DFT results

Compound	Space group	Case	Functional	Remark	Result	measured
K2NiF4-type Ba2RuO4	I4/mmm	(001) surface, 6.7 Å film	PBE	-	density of states within about 0.2 eV of the Fermi level 0.685 states/eV per atom	-
laitakarite (Bi4Se3)	R-3m	neutral C interstitial, 28-atom cell, Se-rich	LDA	doubtful: it includes the strain energy of another functional's geometry	formation energy 4.04 eV	-
vacancy-ordered double perovskite cesium hexachloroplumbate(IV)	-	-	PET-OMAD-S+D3(BJ) (machine-learned potential)	-	volume 28.9 Å³ per atom	volume = 31.39 Å³/atom (diffraction)
ordered CsCl0.5Br0.5	R-3m	substitutional S impurity at the Br site (S_Br), site fraction 1/7	MACE-MPA-0 (machine-learned potential)	-	substitution energy 2.45 eV	-